formula  symmetry  system  method  remark  result  experiment
Au<sub>2</sub>GaNi  I4/mmm, tetragonal  -  PBEsol  -  bulk elastic modulus 169 GPa  -
CoPd<sub>6</sub>Zn  P-6m2, hexagonal  1 + 1 superlattice  r2SCAN  -  total magnetic moment per atom 0.42 Bohr magnetons per atom  -
GaIn<sub>3</sub>Pd<sub>2</sub>  Pn-3m, cubic  -  r2SCAN  -  theoretical band-gap energy 0.00 eV  -
cubic antiperovskite Ba<sub>3</sub>OSn  -  -  PBEsol  -  V/N 31.3 Å^3/atom  volume = 32.34 Å³/atom (diffraction)
As<sub>2</sub>CCsK  Cm, monoclinic  3 + 3 superlattice  PBEsol  doubtful  CBM effective mass 1.04 m_0  -
Ni6CuAu  P2/m  1 + 1 superlattice  r2SCAN  -  DOS near E<sub>F</sub> (about ±0.4 eV) 1.014 states/eV per atom; near-E<sub>F</sub> spin polarization -67.73 %; maximum spin magnetic moment on a single atom 0.684 Bohr magnetons  -
CoNiCu2  Imm2  -  PBEsol  -  DOS near E<sub>F</sub> (about ±0.4 eV) 1.027 states/eV per atom; near-E<sub>F</sub> spin polarization -59.41 %; maximum spin magnetic moment on a single atom 1.540 Bohr magnetons  -
CrSCl  -  sheet, two layers, turned 180°, Cl over Cr  TM  doubtful  conduction band minimum below the vacuum level 5.52 eV  -
IrPtRh<sub>6</sub>  P4/mmm, tetragonal  1 + 1 superlattice  PET-MAD-S 1.6 (machine-learned potential)  -  V/N 14.0 Å^3/atom  -
CoCuFeNi  Pmm2, orthorhombic  1 + 1 superlattice  PBEsol  -  V/N 10.8 Å^3/atom  -
ZrVCN  Pmma  -  SevenNet-0 (machine-learned potential)  -  ΔH<sub>f</sub> -0.84 eV atom⁻¹  -
Nb<sub>2</sub>NiRu  Pmma, orthorhombic  2 + 2 superlattice  r2SCAN  -  DOS near E<sub>F</sub> (about ±0.4 eV) 0.938 states/eV per atom  -
PbZr<sub>3</sub>  P6<sub>3</sub>/mmc, hexagonal  -  r2SCAN  -  DOS near E<sub>F</sub> (about ±0.4 eV) 0.921 states/eV per atom  -
Fr<sub>2</sub>H<sub>2</sub>Pt  I4/mmm, tetragonal  -  vdW-DF2  -  ΔH<sub>f</sub> -0.39 eV atom⁻¹  -
BC<sub>2</sub>MoW  Pmm2, orthorhombic  2 + 2 superlattice  PBEsol  -  V/N 9.2 Å^3/atom  -
BiCd<sub>4</sub>Cs<sub>4</sub>P<sub>2</sub>Sb  P4mm, tetragonal  1 + 1 superlattice  r2SCAN  -  mass density 5.611 g/cm³; average nearest-neighbor distance 3.133 Å; avg. distance from Bi to its 4 NNs 3.001 Å; avg. distance from Sb to its 4 NNs 2.943 Å  -
Cr3Si-type Nb<sub>3</sub>Pt  -  -  PET-MAD-S 1.6 (machine-learned potential)  -  ΔH<sub>f</sub> -0.44 eV atom⁻¹  -
Mn<sub>3</sub>RhZr<sub>4</sub>  P4/mmm, tetragonal  -  r2SCAN  -  mass density 7.155 g/cm³; average nearest-neighbor distance 2.869 Å; lattice constant a 3.286 Å; c-axis lattice parameter 13.60 Å; avg. distance from Zr to its 14 NNs 3.070 Å  -
CoMnPbZr  F-43m, cubic  -  r2SCAN  not the ground state; doubtful: the cells may be in different spin or electronic states, so their differences needn't come from the stated change  mass density 9.905 g/cm³; average nearest-neighbor distance 2.821 Å  -
SbTeU  P4/nmm, tetragonal  -  TM  -  total magnetic moment per atom 0.88 Bohr magnetons per atom  saturation moment per atom = 0.6433 μB (2 K, vibrating-sample magnetometry)
Zn2Cd2S2SeTe  C2  1 + 1 superlattice  Stillinger-Weber (force field)  -  V/N 25.1 Å^3/atom  -
HfCoB3  Cmcm  -  r2SCAN+rVV10  -  V/N 9.0 Å^3/atom  -
AsGa<sub>4</sub>P<sub>2</sub>Sb  Pm, monoclinic  2 + 2 superlattice  r2SCAN  -  hole conductivity effective mass (directional harmonic mean) 0.192 m_0  -
AsInNa  C2/m, monoclinic  -  r2SCAN  -  ΔH<sub>f</sub> -0.50 eV atom⁻¹  -
CrMnV  Cmme, orthorhombic  2 + 2 superlattice  PET-OMat-S (machine-learned potential)  -  ΔH<sub>f</sub> -0.12 eV atom⁻¹  -
CdKO<sub>2</sub>Tl  I4mm, tetragonal  -  SevenNet-l3i5+D3(BJ) (machine-learned potential)  doubtful: it relaxed to a cell whose proportions differ from the given one's by over 8%  ΔH<sub>f</sub> -0.85 eV atom⁻¹  -
Al<sub>4</sub>FeMn  P4/mmm, tetragonal  -  r2SCAN  doubtful  ΔH<sub>f</sub> -0.23 eV atom⁻¹  -
AlB2-type B<sub>2</sub>W  -  -  r2SCAN  -  V/N 8.7 Å^3/atom  volume = 8.03 Å³/atom (diffraction)
PbPd<sub>6</sub>Sn  Fm-3m, cubic  1 + 1 superlattice  PET-MAD-S 1.6 (machine-learned potential)  -  ΔH<sub>f</sub> -0.40 eV atom⁻¹  -
CuNi<sub>2</sub>Pb  Pmmn, orthorhombic  -  r2SCAN  -  DOS near E<sub>F</sub> (about ±0.4 eV) 0.555 states/eV per atom  -
Al<sub>2</sub>PtRh<sub>2</sub>Ti<sub>2</sub>  P2<sub>1</sub>/m, monoclinic  2 + 2 superlattice  HSE06  -  V/N 15.4 Å^3/atom  -
Al<sub>2</sub>Ni  Fm-3m, cubic  -  LDA  -  DOS near E<sub>F</sub> (about ±0.4 eV) 0.421 states/eV per atom  -